First-principles data

r2SCAN run on SnGeS3 in P21/c finished: a = 7.561 Å, unit-cell edge length b = 10.712 Å, length of lattice vector c = 6.862 Å, β = 105.96 degrees [measured: b = 10.22, c = 6.873 Å (on the paper's own axes)]
HSEsol run on cuprous chromite in R-3m finished: a = 2.945 Å, length of lattice vector c = 16.924 Å [measured: a = 2.971, c = 17.074 Å (powder, 295 K, XRD)]
optB88-vdW run on Na3Li(SO4)2·6H2O in R3c finished: theoretical minimum direct band gap = 5.25 eV
MS2 run on RbBa2P5O15 in Pc finished: volume per atom = 15.2 Å³/atom [measured: volume = 14.94 Å³/atom (173 K, diffraction)]
B3LYP run on Ba4B11O20F in Cmc2_1, using the r²SCAN-relaxed structure finished: theoretical bandgap = 7.00 eV
vdW-DF3-opt2 run on molybdenum borocarbide in Cmcm finished: a = 3.092 Å, unit-cell edge length b = 17.445 Å, length of lattice vector c = 3.061 Å
optB86b-vdW run on EuCdGeSe4 in Ama2 finished: heat of formation = -0.88 eV per atom
PET-OMATPES (a learned potential that was trained on r²SCAN), at its own relaxed structure and not DFT's run on B1 lithium hydride finished: volume per atom = 7.8 Å³/atom [measured: volume = 8.16 Å³/atom (diffraction)]
revPBE run on Tl2Cu2SnS4 in Ibam finished: heat of formation = -0.29 eV per atom
PBE0 run on Heusler Pd2TiIn finished: Ti spin magnetic moment m_s = 0.91 Bohr magnetons
rev-vdW-DF2 run on NaCl-type potassium bromide finished: shear modulus of a randomly oriented polycrystal = 8.71 GPa, isotropic modulus of elasticity E = 22.1 GPa, ν (polycrystalline) = 0.270, C11 = 40.7 GPa, C12 = 3.8 GPa, C13 = 3.8 GPa [measured: shear modulus = 7.2 GPa (rocksalt), Young's modulus = 26.9 GPa (cubic, single crystal), Poisson's ratio = 0.276 (298 K, adiabatic, Hill average of single-crystal elastic constants, ultrasonic), C11 = 34.6 GPa (adiabatic), C12 = 5.8 GPa (adiabatic)]
rev-vdW-DF2 run on barium chromate in Pnma finished: a = 9.090 Å, unit-cell edge length b = 5.525 Å, length of lattice vector c = 7.320 Å [measured: a = 9.103, b = 5.526, c = 7.337 Å (diffraction, on the paper's own axes)]
HSE06 run on TlInP2Se6 in P-1 (remark: it relaxed far from the starting structure) finished: volume per atom = 30.3 Å³/atom [measured: volume = 26.06 Å³/atom (175 K, diffraction)]
r²SCANh run on CsCl-type TlI in Pm-3m finished: theoretical minimum direct band gap = 2.90 eV [measured: TlI (Cmcm): band gap = 2.8 eV]
r2SCAN run on θ-Fe4Al13 in C2/m finished: magnetic moment = 0.07 μ_B/atom
r2SCAN run on silver orthoperiodate in R-3c finished: a = 5.900 Å, length of lattice vector c = 32.557 Å [measured: a = 5.937, c = 32.147 Å (diffraction)]